Calculated properties

We ran GFN1-xTB (tight binding) on W3MoSe8 (Pmm2) and found that its V/N is 19.0 A^3/atom.
We ran PET-OMat-S (machine-learned potential) on reidite (SiZrO4) (#88) (at 3 GPa) and found that its V/N is 9.9 A^3/atom. As measured, SiZrO4 (I41/a) at ambient pressure has a volume of 9.81 Å³/atom (diffraction).
When Cu2GePAs (#99) is calculated with DFT-PBE, the V/N is 18.1 A^3/atom.
We ran DFT-PBEsol on ordered CdSe0.5Te0.5 (#166) and found that its V/N is 24.7 A^3/atom.
We ran DFT (LDA) on ordered PbS0.8Se0.2 (#139) (at 4.5 GPa) and found that its V/N is 24.0 A^3/atom.
When cubic HfO2 (Fm-3m) is calculated with MACE-MPA-0+D3(BJ) (machine-learned potential), the V/N is 10.7 A^3/atom. Experimentally, it has a volume of 11.15 Å³/atom (diffraction).
When Cr2PrB2 (#70) is calculated with DFT-PBE, the V/N is 14.2 A^3/atom.
We ran MACE-MPA-0 (machine-learned potential) on ZnAg2Li4Ge (#160) and found that its V/N is 15.7 A^3/atom.
We ran DFT-PBEsol on β-trisilicon tetranitride (#176) (-1% uniaxial strain along [0001]) and found that its V/N is 10.5 A^3/atom. In experiments on unstrained Si3N4 (P63/m), the volume is 10.39 Å³/atom (150 K, diffraction).
We ran RPBE on Hf2SrBaO6 (#123) (-1.6% biaxial strain in the (110) plane) and found that its V/N is 14.5 A^3/atom.
When In3NAsSb (#156) (at 0.5 GPa) is calculated with DFT-PBEsol, the V/N is 25.2 A^3/atom.
When WNbSe3Te (#156) (+2% uniaxial strain along [1-100]) is calculated with rev-vdW-DF2, the V/N is 22.6 A^3/atom.
We ran MACE-MPA-0+D3(BJ) (machine-learned potential) on SnGe3O7 (C2) and found that its V/N is 12.4 A^3/atom.
We ran PBEsol+U on manganous sulfide (#166) and found that its V/N is 17.4 A^3/atom. When MnS (F-43m) is measured, the volume is 21.95 Å³/atom (diffraction).
We ran PET-OMat-S (machine-learned potential) on NbHfSi4 (#38) and found that its V/N is 15.7 A^3/atom.
When ordered Ga0.5In0.5N (#115) (at 1.5 GPa) is calculated with MACE-MPA-0 (machine-learned potential), the V/N is 13.6 A^3/atom.